First-principles data

| Formula | Space group | System | lab value | Theory | Remark | Result |
|---|---|---|---|---|---|---|
| trigonal Mo2SSe2Te | #156 | biaxially strained by +1% in the (0001) plane | - | rev-vdW-DF2 | - | calculated minimum direct band gap 0.645 eV |
| trigonal PdNiSn2 | #164 | - | - | SevenNet-0 (machine-learned potential) | - | lowest optical-branch frequency at the BZ center (negative for an imaginary mode) 93.14 1/cm |
| monoclinic Hg2MgZn3Se6 | #9 | - | - | DFT-PBEsol | - | harmonic mean of the directional hole effective masses 0.148 mₑ; relative energy vs. the P1 ordering with 50% heteroatomic pairs -0.840 meV atom⁻¹ |
| monoclinic Hf2Zr3Ti3N8 | #10 | - | - | vdW-DF-cx | - | density of states within about 0.4 eV of the Fermi energy 0.361 states/eV per atom |
| rock-salt cadmium(II) selenide | - | - | CdSe (P63mc): shear modulus 15.3 GPa, Young's modulus 42 GPa | PBE+D3(BJ) | - | ⟨vF⟩ 4.266 10⁵ m/s; Hill shear modulus 31.05 GPa; Young's modulus (Voigt–Reuss–Hill average) 81.04 GPa; E − E(P3221) 3.25 meV atom⁻¹ |
| hexagonal ordered InSe0.5S0.5 | #187 | - | - | PET-OMat-S+D3(BJ) (machine-learned potential) | - | formation energy -0.5 eV/atom |
| monoclinic ordered Hf0.2Ti0.8N | #12 | - | - | SevenNet-l3i5 (machine-learned potential) | - | lowest optical-branch frequency at the BZ center (negative for an imaginary mode) 123.4 1/cm |
| cubic ordered Al0.75Ga0.25P | #215 | - | - | DFT-PBE | - | formation energy -0.6 eV/atom |
| orthorhombic Al3PAs2 | #44 | - | - | PET-OMat-S (machine-learned potential) | - | elastic Debye temperature θD 420.5 K |
| hexagonal VMnZnAl9 | #187 | - | - | SevenNet-0 (machine-learned potential) | without LO-TO splitting | highest phonon wavenumber at q = 0 (without LO–TO splitting) 356 1/cm |
| cubic CdO (cadmium monoxide) | #225 | - | bulk modulus 147 GPa (powder, high-pressure X-ray diffraction) | DFT-PBEsol | - | bulk elastic modulus 147 GPa |
| tetragonal CuO (copper monoxide) | #131 | uniaxial strain ε = -2% along [110] | - | DFT-PBE | - | calculated energy band gap 0.0 eV |
| orthorhombic ordered In0.5Al0.5N | #33 | - | - | PET-OMat-S (machine-learned potential) | - | V/N 13 A^3/atom |
| tetragonal Fe6PtAg | #123 | - | - | DFT (LDA) | - | calculated energy band gap 0.0 eV |
| hexagonal NbMnSi | #189 | biaxially strained by +3% in the (0001) plane | - | DFT (LDA) | - | calculated energy band gap 0.0 eV |
| trigonal ordered Sn0.25Ge0.625Si0.125 | #156 | uniaxial strain ε = +2.25% along [0001] | - | PET-OMat-S (machine-learned potential) | - | V/N 27 A^3/atom |